MnP<sub>2</sub>Se<sub>2</sub> (space group #164)
functional: rMS-RPBEl
net magnetic moment: 0.48 μB/atom

RuIrMnTi (space group #131)
functional: HSE03
net magnetic moment: 1.04 μB/atom

manganese selenide (space group #194), up-down-up-down spin configuration
functional: mBEEF
remark: doubtful: it relaxed to a cell whose proportions differ from the given one's by over 8%
net magnetic moment: 0.00 μB/atom

GdSH (space group #129)
functional: r2SCAN+SOC
net magnetic moment: 2.33 μB/atom

Ba3Fe2GeO9 (space group P-3m1), on the lattice of Ba3Fe2SnO9
functional: HLE17
net magnetic moment: 0.61 μB/atom

RhFeCrGe (space group #216)
functional: WC
net magnetic moment: 0.75 μB/atom
experiment: RhFeCrGe (alloy, Fm-3m): saturation moment per atom 0.725 μB (3 K, saturation magnetisation from M-H curve)

Co2Pt4AuCu (space group P4mm)
functional: r2SCAN
net magnetic moment: 0.66 μB/atom

GdCsTe<sub>2</sub> (space group #194)
functional: PBEsol+SOC
net magnetic moment: 1.74 μB/atom

ReV<sub>3</sub>S<sub>6</sub>Se<sub>2</sub> (space group #44)
functional: rVV10
net magnetic moment: 0.15 μB/atom

Sr3PbCu2O6 (space group P1), C2 order
functional: optB88-vdW
remark: doubtful
net magnetic moment: 0.00 μB/atom

MnCaAsH (space group #129)
functional: v2-sregTM
net magnetic moment: 0.45 μB/atom

Ni<sub>3</sub>Pt<sub>2</sub>Co (space group #47), under an applied pressure of 4 GPa
functional: MS2
net magnetic moment: 0.83 μB/atom

VS2 (space group Fd-3m)
functional: r2SCAN
net magnetic moment: 0.33 μB/atom

FeWTa<sub>2</sub> (space group #123), ferromagnetic
functional: LDA
net magnetic moment: 0.12 μB/atom

Co<sub>2</sub>Ca<sub>2</sub>N<sub>3</sub> (space group #12)
functional: PBEsol
net magnetic moment: 0.00 μB/atom

Co<sub>7</sub>Ta<sub>2</sub> (space group #12), lattice fixed to that of Hf<sub>2</sub>Co<sub>7</sub>
functional: r2SCAN
net magnetic moment: 1.13 μB/atom

Ag<sub>4</sub>Ni<sub>3</sub>Rh (space group #160)
functional: r2SCAN
net magnetic moment: 0.32 μB/atom

V<sub>2</sub>NiMnO<sub>7</sub> (space group #5), -1.5% [001] uniaxial strain
functional: PBEsol
remark: not the ground state
net magnetic moment: 0.63 μB/atom

VK<sub>2</sub>I<sub>5</sub>Br (space group #107)
functional: r2SCAN
net magnetic moment: 0.11 μB/atom

alpha-MnMoO4-type chromium vanadate (space group #12), under an applied pressure of 1.5 GPa
functional: r2SCAN
net magnetic moment: 0.50 μB/atom

Co<sub>8</sub>Ru (space group #139)
functional: r2SCAN
net magnetic moment: 1.78 μB/atom

FePt3 (space group I4/mmm)
functional: PBEsol+SOC
net magnetic moment: 0.93 μB/atom
experiment: FePt3 (disordered, Fm-3m): saturation moment per atom 1 μB (disordered by plastic deformation, 24.9 at.% Fe)

CrTi<sub>4</sub>N<sub>5</sub> (space group #166), lattice fixed to that of Hf<sub>4</sub>CrN<sub>5</sub>
functional: BEEF-vdW
net magnetic moment: 0.27 μB/atom

Al<sub>2</sub>MnB<sub>2</sub> (space group #127)
functional: r2SCAN
net magnetic moment: 0.41 μB/atom